As measured, CuP2BiSe6 (P-31c) has a band gap of 1.2 eV (powder, 295 K, diffuse reflectance). HSEsol predicts that CuP2BiSe6 (R-3) has a calculated smallest direct gap of 2.264 eV.

HSE06+D3 predicts that a freestanding sheet of MgI2 (P3m1) (1-layer slab) has a calculated smallest direct gap of 5.077 eV and a hole mass (harmonic mean over directions) of 0.599 m_e.